Q: What does DFT-HSE06 give for Cd4SSe2Te (R3m) (+2% biaxial strain in the (10-10) plane)?
A: The calculated smallest direct gap is 0.608 eV, the energy relative to the unstrained cell is 5.326 meV/atom and the mean in-plane stress, positive in tension is 1.438 GPa.

Task: estimate the DFT-r2SCAN result for InGa$_{3}$BSb$_{5}$ (R3m).
Answer: density of states within about 0.2 eV of the Fermi level 0.044 states/eV per atom

Task: estimate the DFT-PBEsol result for NaCuHgSnS$_{4}$ (I-4).
Answer: bulk modulus 53 GPa

Q: What does DD-RSH-CAM give for Cu$_{2}$SnBr$_{6}$ (R-3) (at 4 GPa)?
A: The calculated band gap is 2.7 eV.

Task: estimate the DFT-PBEsol result for LiLuRuH$_{6}$ (F-43m).
Answer: lowest optical phonon at the zone centre (negative if imaginary) 166.1 cm⁻¹, mean electronic relative permittivity 5.955, long-wavelength refractive index (mean over directions) 2.440 and birefringence (extraordinary less ordinary index) 0.000

Q: What does r2SCAN+D3(BJ) give for TiPt$_{2}$S$_{6}$ (C2/m)?
A: The volume is 20 Å³/atom.

Q: What does PET-OMAD-S (machine-learned potential) give for BaSr$_{2}$Mg (P4mm)?
A: The shear modulus (Hill average) is 8.08 GPa, the Young's modulus (Hill average) is 19.90 GPa, the elastic constant C11 is 23.40 GPa, the elastic constant C12 is 5.94 GPa, the elastic constant C13 is 9.96 GPa and the elastic constant C33 is 14.23 GPa.

Q: What does DFT (LDA) give for SnGeO$_{2}$ (P4/nmm)?
A: The calculated band gap is 0.6 eV.

Q: What does mBEEF give for CsZnAs (P6$_{3}$/mmc)?
A: The volume is 32 Å³/atom.

Task: estimate the DFT-PBEsol result for CaCuTeF (P4/nmm) (remark: without LO-TO splitting).
Answer: highest zone-center phonon 287 cm-1

Task: estimate the HSE03 result for BeCdHgS$_{3}$ (P3m1).
Answer: calculated smallest direct gap 1.681 eV

Q: What does HISS give for Zr$_{3}$C$_{2}$ (R3m)?
A: The density of states within about 0.2 eV of the Fermi level is 0.497 states/eV per atom.

Q: What does DFT-HSE06 give for CuHfAs$_{2}$ (R-3m)?
A: The formation energy is -0.4 eV/atom.

Task: estimate the PET-OMat-S (machine-learned potential) result for TaMo7 (I4/mmm).
Answer: bulk modulus 242 GPa

Task: estimate the SevenNet-0 (machine-learned potential) result for RbAuICl (R3m).
Answer: bulk modulus 6 GPa

Task: estimate the HSE06+D3(BJ) result for TaS2 (R-3m) (-0.8% biaxial strain in the (0001) plane).
Answer: lowest optical phonon at the zone centre (negative if imaginary) 243.5 cm⁻¹

Q: What does rVV10 give for tellurobismuthite (Bi$_{2}$Te$_{3}$) (-2.4% axial strain in the [1-100] direction) (remark: without LO-TO splitting)?
A: The highest zone-center phonon is 135 cm-1.
In the lab, unstrained Bi2Te3 (rhombohedral, R-3m) shows a highest zone-centre phonon of 133 cm⁻¹ (300 K, Raman).

Task: estimate the DFT-HSE06 result for MgHfSiO$_{5}$ (Cc) (at 12 GPa).
Answer: calculated band gap 6.3 eV

Q: What does DFT-HSE06 give for RuIr$_{2}$Si$_{2}$ (P-3m1)?
A: The calculated band gap is 0.0 eV.

Task: estimate the r2SCAN+rVV10 result for Ta$_{2}$WSnS$_{8}$ (P3m1).
Answer: density of states within about 0.4 eV of the Fermi level 0.351 states/eV per atom

Q: What does DFT-HSE06 give for ScRhPtZn (F-43m)?
A: The volume is 15 Å³/atom.

Task: estimate the DD-r2SCANH result for MgHgI$_{2}$ (P6$_{3}$/mmc).
Answer: calculated smallest direct gap 4.739 eV

Task: estimate the r2SCAN+D3(BJ) result for TiTe$_{3}$ (P2$_{1}$/m).
Answer: density 6.624 g/cm³, mean distance to the nearest neighbour 2.815 Å, lattice constant a 5.867 Å, lattice constant b 3.732 Å, lattice constant c 9.965 Å and β of the conventional cell 98.29 °

Q: What does DFT-r2SCAN give for Mg2SnS3O (Cm)?
A: The hole mass (harmonic mean over directions) is 0.604 m_e.

Task: estimate the DFT-HSE06 result for NiAs-type AlAs (P6$_{3}$/mmc) (-1% axial strain in the [0001] direction).
Answer: calculated band gap 0.0 eV
When unstrained AlAs (F-43m) is measured, the band gap is 2.16 eV.

Task: estimate the DFT-HSE06 result for B2 InLa.
Answer: density of states within about 0.2 eV of the Fermi level 0.292 states/eV per atom and mean Fermi velocity 5.708 10⁵ m/s

Task: estimate the DFT-PBEsol result for La$_{3}$YAg$_{4}$Te$_{8}$ (P1).
Answer: hole mass (harmonic mean over directions) 0.367 m_e, shear modulus (Hill average) 18.45 GPa, Young's modulus (Hill average) 48.28 GPa, highest zone-centre vibration of the computed cell 177.1 cm⁻¹, energy of mixing from YAgTe2 and LaAgTe2 in the P212121 structure 3.218 meV/atom and Poisson's ratio (Hill average) 0.309

Task: estimate the DFT-r2SCAN result for CaMg$_{2}$S$_{3}$ (Immm).
Answer: static dielectric constant 18

Q: What does PET-MAD-S 1.6 (machine-learned potential) give for PtB2 (Pmmn)?
A: The formation energy is 0.2 eV/atom.

Task: estimate the DFT-r2SCAN result for Cd3PBrI2 (Pm).
Answer: shortest distance from Br to its first shell of neighbours 2.801 Å and longest distance from Br to its first shell of neighbours 2.861 Å

Q: What does DFT-HSE06 give for Y$_{2}$Se$_{3}$ (Fddd)?
A: The density is 4.740 g/cm³, the mean distance to the nearest neighbour is 2.846 Å, the lattice constant a is 8.240 Å, the lattice constant b is 11.52 Å, the lattice constant c is 24.48 Å and the mean distance from Y to its 6 nearest neighbours is 2.861 Å.
Measurements on it find a density of 5.13 g/cm³.

Q: What does DFT-HSE06 give for MgHgZn$_{2}$Te$_{4}$ (P-4m2) (in the CdHgZn$_{2}$Te$_{4}$ lattice)?
A: The calculated band gap is 1.5 eV.